ZrTa (space group Pm-3m)
functional: PBEsol
crystal density: 11.54 g cm⁻³
mean nearest-neighbour distance: 2.941 Å
unit-cell parameter a: 3.396 Å
d_min(Ta–any atom): 2.941 Å

MnCoNiAl (space group P4mm), +2.25% shear strain between [110] and [001]
functional: RPBE
electronic DOS in a window of about ±0.2 eV centered on the Fermi energy: 0.459 states/eV per atom
spin polarisation in the vicinity of the Fermi level: 28.38 %
maximum local spin moment: 3.087 μ_B

TiNb2MoCo8 (space group P-4m2)
functional: MACE-MPA-0 (machine-learned potential)
formation energy: -0.14 eV/atom

HgZn2O3 (space group R3), +3.6% biaxial strain in the (0001) plane
functional: PBEsol
atomic volume: 13.9 A^3/atom

α-tin selenide (space group Pnma)
functional: rVV10
K0: 30 GPa
experiment: bulk modulus = 31.1 GPa (alpha-SnSe, GeS type, orthorhombic Pnma, synchrotron powder XRD in DAC)

SrFe2P4O14 (space group P-1), spins alternating (001) planes
functional: SCAN
computed min. direct gap: 1.745 eV

TiTaNbN3 (space group Imm2), +1% uniaxial strain along [010]
functional: PBEsol
electronic DOS in a window of about ±0.2 eV centered on the Fermi energy: 0.407 states/eV per atom
strain energy Es: 2.107 meV per atom
σ_uniaxial (tensile > 0): 6.590 GPa

AgCu3Ni2Sn2 (space group Amm2), -1.5% biaxial strain in the (010) plane
functional: r²SCAN
electronic DOS in a window of about ±0.2 eV centered on the Fermi energy: 0.431 states/eV per atom